Calculated properties

According to r²SCAN+D3(BJ), SnHfSSe$_3$ (space group P3m1) has a calculated widest gap near the Fermi level of 0.634 eV and a calculated gap between filled and empty levels of 0.634 eV.

At the HSE06@PBE level, a neutral zinc self-interstitial in ordered Mg$_{0.25}$Zn$_{0.75}$O (space group P3m1) (cell size N$_{atoms}$ = 32) shows a calculated widest gap near the Fermi level of 1.668 eV and a calculated gap between filled and empty levels of 1.002 eV. Experimentally, Mg0.25Zn0.75O (alloy, P63mc) has a band gap of 3.83 eV (film, optical absorption).